Simulation summary

At the MACE-MPA-0 (machine-learned potential) level, RbHgSe (Cmcm, No. 63) shows an average volume per atom of 37.0 Å³/atom.
At the r2SCAN+rVV10 level, ordered GeS0.25Se0.75 (Pm, No. 6) (+1% uniaxial strain parallel to [100]) shows a longest Ge bond length in the first coordination shell of 2.571 Å and an average lateral strain of -0.249 %.
At the vdW-DF-cx level, RuVO4 (Cmmm) (+3% biaxial strain in the (001) plane) shows a mean density of states in a window of roughly ±0.2 eV centred on EF of 0.517 states/eV per atom.
At the DFT (LDA) level, Cr2Fe2C (P4/mmm, No. 123) (-1% uniaxial strain parallel to [001]) (remark: doubtful: the average over energy may be far from the value at the Fermi level itself, and can even change the other way) shows a mean density of states in a window of roughly ±0.2 eV centred on EF of 0.903 states/eV per atom.
According to DFT-r2SCAN, K3NbO8 (I-42m, No. 121) (remark: doubtful: it includes the strain energy of another functional's geometry) has a formation energy of -1.57 eV atom⁻¹.
At the DFT (LDA) level, AuLiGa (F-43m, No. 216) shows a mean density of states in a window of roughly ±0.2 eV centred on EF of 0.415 states/eV per atom, an average band velocity magnitude at EF of 9.024 10⁵ m/s, an elastic constant C11 of 78.68 GPa, an elastic constant C12 of 72.97 GPa and an elastic constant C44 of 0.10 GPa.
At the DFT-PBEsol level, c-hafnium dioxide (remark: doubtful: it includes the strain energy of another functional's geometry) shows a formation energy of -3.60 eV atom⁻¹. Measurements on HfO2 (phase not stated) find a formation enthalpy of -271.5 kcal/mol, or -3.924 eV/atom (298 K).
At the PBEsol+D3 level, TlAlPAs (Pmm2, No. 25) shows an average volume per atom of 24.2 Å³/atom.
At the DFT-PBE level, ordered Ge0.25Si0.75 (C2/m, No. 12) shows a minimum first-shell distance around Ge of 2.411 Å and a longest Ge bond length in the first coordination shell of 2.450 Å.
At the DFT-PBEsol level, Nb2V2CN3 (Cm, No. 8) shows a mean density of states in a window of roughly ±0.2 eV centred on EF of 0.457 states/eV per atom.
According to DFT-PBEsol, Al7N2P3As2 (Cm) (at 3 GPa) has a calculated direct band gap of 0.799 eV.
According to DFT-PBE, ScGaO3 (C2/m, No. 12) (remark: doubtful) has a harmonic average of the effective mass of holes over crystal directions of 1.390 m0.
According to rigid-ion Morse (force field), zinc monoxide (P42/mnm, No. 136) has a Hill shear modulus of 29.06 GPa, an E_VRH of 81.44 GPa, an elastic constant C11 of 141.8 GPa, an elastic constant C12 of 121.4 GPa, an elastic constant C13 of 132.7 GPa and an elastic constant C33 of 236.0 GPa. Experimentally, ZnO (P63mc) has a Young's modulus of 123 GPa. Experimentally, ZnO (wurtzite, P63mc) has a shear modulus of 45.55 GPa (single crystal, 293 K, Hill average from single-crystal constants, ultrasonic pulse).
At the DFT-PBE level, Y2TaNbO8 (P-4m2, No. 115) (-0.5% equibiaxial strain in (100)) shows a calculated direct band gap of 2.451 eV.
At the DFT (LDA) level, Cu2AuIn2 (P3m1, No. 156) ((10-10) plane strained biaxially by +2%, remaining dimensions unchanged) shows a calculated band-gap energy of 0.00 eV.
At the DFT-r2SCAN level, RuB2 (Pmmn) shows a crystal density of 7.564 g/cm3, a mean nearest-neighbour (NN) spacing of 1.933 Å, a unit-cell edge length a of 2.870 Å, a unit-cell parameter b of 4.647 Å, a c lattice constant of 4.040 Å and a mean bond length between the Ru site and its 8 nearest neighbours of 2.200 Å. In experiments on it, the density is 7.567 g/cm³ (X-ray) and a = 2.867 Å (Quoted from Roof and Kempter, on the paper's own axes).
According to DFT-PBEsol, TaNbW2O8 (Pm, No. 6) has an average volume per atom of 11.3 Å³/atom.
According to DFT-PBE, InGaCdO4 (R3m, No. 160) (applied [1-100]–[11-20] shear of +6.75%) (remark: doubtful) has a harmonic average of the effective mass of holes over crystal directions of 0.897 m0.
According to DFT-PBEsol, ScPb2NbO6 (Amm2, No. 38) (-1% equibiaxial strain in (001)) has an ε⊥ (normal to the (001) plane) of 0.829 %.
According to DFT-PBEsol, a 2D form of ordered W0.5Mo0.5O3 (remark: doubtful) has an effective mass of electrons of 0.56 m0.
According to DFT (LDA), CSi5 (C2/m, No. 12) has a mean density of states in a window of roughly ±0.4 eV centred on EF of 0.126 states/eV per atom.
At the DFT (LDA) level, ZnHfSi2O7 (C2, No. 5) (remark: doubtful: it includes the strain energy of another functional's geometry) shows a formation energy of -3.10 eV atom⁻¹.
At the DFT-PBE level, Fe3Ni2Co3Ga2 (P4mm, No. 99) shows a calculated band-gap energy of 0.00 eV.
At the PBE+D3(BJ) level, HfSn3Se8 (P-3m1, No. 164) ((0001) plane strained biaxially by -3.6%, remaining dimensions unchanged) shows an energy relative to the unstrained structure of 28.81 meV/atom and a mean in-plane stress σ∥ (positive = tensile) of -5.429 GPa.